{"formula": "Mn6Bi2P", "sg": "P-62m", "case": "spins alternating (0001) planes", "xc": "PBEsol", "lattice constant a [Å]": 6.545, "lattice constant c [Å]": 3.781, "density [g/cm³]": 9.218, "mean distance to the nearest neighbour [Å]": 2.417}
{"formula": "PbSi₂", "sg": "P3m1", "xc": "PBEsol", "volume [Å³ per atom]": 25.9}
{"formula": "C13H6S12", "sg": "P-1", "xc": "HSE06+D3(BJ)", "remark": "doubtful: it includes the strain energy of another functional's geometry", "energy of formation [eV per atom]": 0.16}
{"formula": "Ni6CuGe", "sg": "P-6m2", "case": "+1% uniaxial strain along [1-100]", "xc": "MACE-MPA-0 (machine-learned potential)", "volume [Å³ per atom]": 11.3}
{"formula": "TaRe₃S₄Te₄", "sg": "Pm", "xc": "rev-vdW-DF2", "energy of formation [eV per atom]": -0.35}
{"formula": "Y₂NiGa", "sg": "P4/mmm", "xc": "RPA@r²SCAN", "energy of formation [eV per atom]": -0.55}
{"formula": "TiSn₂S₆", "sg": "R3̄", "xc": "r²SCAN+rVV10", "remark": "doubtful: it includes the strain energy of another functional's geometry", "energy of formation [eV per atom]": -0.85}
{"formula": "Cd₂SnO₄", "sg": "C2/m", "xc": "r2SCAN", "volume [Å³ per atom]": 13.4, "expt.": "Cd2SnO4 (Pbam): volume 12.51 Å³/atom (diffraction)"}
{"formula": "Ge₂Sn₃ZnO₆", "sg": "P4mm", "xc": "DD-PBE0", "calculated band gap [eV]": 1.46}
{"formula": "Fe₃Co₄Pt₃", "sg": "P3m1", "xc": "PBEsol", "net moment [μB per atom]": 1.58}
{"formula": "MnRuSi₂", "sg": "P2₁", "xc": "MACE-MPA-0 (machine-learned potential)", "volume [Å³ per atom]": 12.5}
{"formula": "YCu₂AlGa", "sg": "I4mm", "case": "under 20 GPa pressure", "xc": "r2SCAN", "density of states within about 0.2 eV of the Fermi level [states/eV per atom]": 0.444}
{"formula": "Nb₈Cu", "sg": "I4/mmm", "xc": "BLYP", "density of states within about 0.2 eV of the Fermi level [states/eV per atom]": 1.059}
{"formula": "GaAl₂P₃", "sg": "P3m1", "xc": "MACE-MPA-0 (machine-learned potential)", "remark": "without LO-TO splitting", "top optical phonon [cm⁻¹]": 436}
{"formula": "Pt3Mn4", "sg": "R3", "case": "at 5 GPa", "xc": "HSE06", "remark": "not the ground state", "calculated band gap [eV]": 0.00}
{"formula": "ZnTiF6", "sg": "Fm-3m", "xc": "HSE06", "lattice constant a [Å]": 7.796, "density [g/cm³]": 3.186, "mean distance to the nearest neighbour [Å]": 1.887, "shortest distance from Zn to its first shell of neighbours [Å]": 2.032, "longest distance from Zn to its first shell of neighbours [Å]": 2.032}